First-principles data

| compound | symmetry | system | method | result | measured |
|---|---|---|---|---|---|
| VWCr₂ | Cmme | - | r2SCAN meta-GGA | atomic volume 14.0 Å³/atom | - |
| Cu₂MnTiO₆ | P2/m | - | r²SCAN+U | maximum local magnetic moment 2.65 μ_B; energy of the lowest non-ferromagnetic order relative to the ferromagnetic state -36 meV per magnetic atom | - |
| BeCo2O4 | Fd-3m | - | r2SCAN meta-GGA | volumetric mass density 5.62 g/cm^3; energy relative to competing phases 18 meV/atom; atomisation energy per atom 5.30 eV per atom | - |
| CuRuO₅ | P2₁2₁2 | - | r²SCAN+rVV10 | magnetic moment per atom 0.00 Bohr magnetons per atom | - |
| La₂Yb₂Te₅ | Cmcm | - | r2SCAN meta-GGA | E_f -1.82 eV per atom | - |
| NaCu₂O₄ | I4₁/a | - | r2SCAN meta-GGA | compression modulus 72 GPa | - |
| V₉Mn₁₂InGa₂ | I4/mmm | - | r2SCAN meta-GGA | calculated electronic band gap 0.00 eV | - |
| Ni2Pd16B3 | C2/m | - | r2SCAN meta-GGA | E_f -0.15 eV per atom | - |
| Pa₂SbTe | P6₃/mmc | - | r²SCAN+rVV10 | volumetric mass density 10.13 g/cm^3; atomisation energy per atom 5.40 eV per atom; Fermi-level density of states 1.015 per eV per atom | - |
| Be₅SiC₂N₂ | Pmmn | - | r2SCAN meta-GGA | E_f -0.56 eV per atom | - |
| Al(NO₃)₂F | C2/c | - | r²SCAN+rVV10 | volumetric mass density 2.55 g/cm^3; energy relative to competing phases -12 meV/atom; atomisation energy per atom 4.37 eV per atom | - |
| CuCrF₈ | P-1 | - | the RPA on the spins' coupling (on r²SCAN+U's orbitals) | E_AFM − EFM (RPA) -52 meV per magnetic atom | - |
| MgMnCo₃Ge | P6₃mc | - | r²SCAN+rVV10 | maximum local magnetic moment 3.88 μ_B; saturation magnetic polarisation Js 1.29 T; absolute value of the spin polarization at EF 12 %; energy of the lowest non-ferromagnetic order relative to the ferromagnetic state 33 meV per magnetic atom | - |
| YIn₄N₅ | P6₃mc | - | r2SCAN meta-GGA | calculated smallest direct gap 0.35 eV | - |
| Mn2AlC | P63/mmc | (10-11) surface | GGA-PBEsol | surface energy γ 2.14 J m⁻² | - |
| MnRhAl2 | I4/mmm | (100) surface | GGA-PBEsol | surface energy γ 2.08 J m⁻² | - |
| Sb₂Se₂S (3 0 1) surface | Pnma | - | r²SCAN+rVV10 | surface energy γ 0.26 J m⁻² | - |
| AlN | Fd-3 | start: HSE06 | G0W0@HSE06 | lowest direct QP gap from one-shot GW starting from HSE06 5.55 eV; Eg^dir − Eg (HSE06+G0W0) 0.20 eV | AlN (F-43m): smallest direct gap 5.93 eV (film, spectroscopic ellipsometry) |
| GeW₂O₇ | P4/nmm | - | r²SCAN+U+rVV10 | E_f -1.79 eV per atom | - |
| Y8Ge | P-62m | - | r2SCAN meta-GGA | atomic volume 31.1 Å³/atom | - |
| RbNa₂P | Fm-3m | - | LAK | volumetric mass density 2.80 g/cm^3; energy relative to competing phases 62 meV/atom | - |
| Mo4Ir5Ge | P1 | - | r2SCAN meta-GGA | magnetic moment per atom 0.00 Bohr magnetons per atom | - |
| BiCu₃O₄ | Pbcm | - | r²SCAN+rVV10 | calculated smallest direct gap 0.67 eV | - |
| Ti₃VN₅ | Cm | - | r2SCAN meta-GGA | maximum local magnetic moment 0.77 μ_B; saturation magnetic polarisation Js 0.00 T; absolute value of the spin polarization at EF 0.00 %; energy of the lowest non-ferromagnetic order relative to the ferromagnetic state -31.1 meV per magnetic atom | - |
| Sc₃TiMnP₅ | P4/nmm | - | r²SCAN+rVV10 | volumetric mass density 3.39 g/cm^3; energy relative to competing phases 237 meV/atom; atomisation energy per atom 5.05 eV per atom; Fermi-level density of states 0.32 per eV per atom | - |
| Hf₆AlP₂ | Fddd | - | r²SCAN+rVV10 | E_f -0.88 eV per atom | - |
| MgAl₂O₄ | I-42d | - | r2SCAN meta-GGA | E_f -3.17 eV per atom | MgAl2O4 (cubic, Fd-3m): formation enthalpy -2315 kJ/mol |
| YPdRuO₅ | P2₁/m | - | r2SCAN meta-GGA | volumetric mass density 6.10 g/cm^3; energy relative to competing phases 91 meV/atom; atomisation energy per atom 5.38 eV per atom | - |
| Sc₂Ge₂TeF₁₃ | P-1 | - | r2SCAN meta-GGA | electronic part of the relative permittivity at the r²SCAN level 2.57 | - |
| MnCoAs | P4/nmm | - | r2SCAN meta-GGA | volumetric mass density 7.57 g/cm^3; energy relative to competing phases -34 meV/atom; atomisation energy per atom 3.94 eV per atom; Fermi-level density of states 0.47 per eV per atom | - |
| alpha-AlAsO₄ | - | - | diffusion Monte Carlo on cohesion (with LDA's fixed nodes, against r²SCAN) | DMC correction to the cohesive energy 0.10 eV per atom | - |
| ThCo₂ | P4₂/mmc | - | r2SCAN meta-GGA | E_f -0.07 eV per atom | - |